* AlC₂Nb₄ (space group Cmcm): r2SCAN cell volume per atom 14.0 Å3/atom
* Mg3Si2Se6 (space group P-31c), (10-10) surface, slab: large: the study of adsorption in HSE06+D4 (starting from r2SCAN+rVV10's structures) adsorption energy E_ads of CO calculated using HSE06 with the D4 dispersion correction -0.51 eV
* Hf₂OZr₂(0001) surface (space group P-3m1): r2SCAN+rVV10 E_vac − E_F 4.14 eV
* Cs16SeF15 (space group Fm-3m): r2SCAN ΔH_f -2.62 eV atom⁻¹
* wurtzite-derived Mg₂N₃Sb (space group Cmc2₁): the study of doping limits (r2SCAN, against HSE06's band edges) n-type Fermi-level limit below E_C -0.63 eV, E_F − E_V at the p-type doping limit 0.89 eV
* LiAg4In3 (space group P-1), (011) surface: the study of adsorption in BEEF-vdW (on RPBE's structures) BEEF-vdW ensemble standard deviation of the COOH adsorption energy 0.25 eV
* half-Heusler LiMgP (space group F-43m): r2SCAN calculated min. direct gap 3.13 eV
* Sr5Ga3 (space group I4/mcm): r2SCAN maximum magnetic moment on an individual atom 0.21 μB, magnetic polarization J 0.02 T, absolute value of the spin polarization at E_F 46 %, ferromagnetic stabilization energy relative to the lowest competing magnetic order 13 meV per magnetic atom
* In₁₅PdS₈Se₁₆ (space group P1): HSE06 calculated energy gap 1.18 eV
* ScGaO3 (space group P63cm), (11-20) surface: r2SCAN CBM depth below vacuum (semi-local functional) 2.86 eV, semi-local DFT ionization potential (IP) 6.79 eV
* A15 Mo₃Pt(111) surface: r2SCAN+rVV10 E_vac − E_F 4.42 eV
* CaSnN2 (space group Pna21): the study of doping limits (r2SCAN, against HSE06's band edges) n-type Fermi-level limit below E_C -0.59 eV, E_F − E_V at the p-type doping limit 1.17 eV
* Zr2AgCd (space group P4mm): r2SCAN rigidity modulus 36 GPa, Young's modulus (Y) 95 GPa
* GeLa₂Rh₃(10-11) surface (space group R-3m): r2SCAN E_vac − E_F 2.84 eV
* AuGe₃La₄ (space group Pmm2): r2SCAN cell volume per atom 27.5 Å3/atom
* monoclinic silver(I) carbonate: HSE06 calculated energy gap 1.88 eV; vs experiment: band gap 2.36 eV (monoclinic, powder, UV-vis diffuse reflectance)